crystal	space group	method	remark	formation energy [eV per atom]	expt.
Pd2HgCu3	No. 123	r2SCAN+SOC	-	-0.07	-
ordered CdSe0.75Te0.25	No. 25	r2SCAN meta-GGA	-	-0.70	-
La6InAgZn4	No. 139	DFT-LDA	doubtful: it includes the strain energy of another functional's geometry	-0.29	-
CuIn4P4Se	No. 160	HSE06 hybrid DFT	-	-0.26	-
V6CuAg3	Amm2	PET-OMat-S (machine-learned potential)	-	0.15	-
AuCuF6	No. 148	PET-MAD-S 1.6 (machine-learned potential)	-	-1.34	-
WAgGa	No. 129	PET-MAD-S 1.6 (machine-learned potential)	-	0.11	-
ordered K0.5Na0.5ZnSb	No. 164	DFT-LDA	-	-0.34	-
Au3InSnBi	No. 146	PET-OMAD-S (machine-learned potential)	-	-0.07	-
InSe	No. 139	PET-MAD-S 1.6 (machine-learned potential)	doubtful: it includes the strain energy of another functional's geometry	-0.61	InSe (R3m): formation enthalpy -118 kJ/mol (powder, 298 K, standard enthalpy from Barin's thermochemical tables)
La6FeRuBi2	No. 160	DFT (PBEsol)	-	-0.48	-
Hf2CS	No. 166	r2SCAN meta-GGA	-	-1.44	-
Hf2MoPt	P4/mmm	PET-MAD-S 1.6 (machine-learned potential)	-	-0.65	-
ZrCo2P2	No. 164	DFT (PBEsol)	-	-1.04	-
cubic spinel Zn2GeO4	No. 227	r2SCAN+D3(BJ)-ATM	-	-1.73	-
Pt2AgGa	No. 123	LAK	doubtful: it includes the strain energy of another functional's geometry	-0.42	-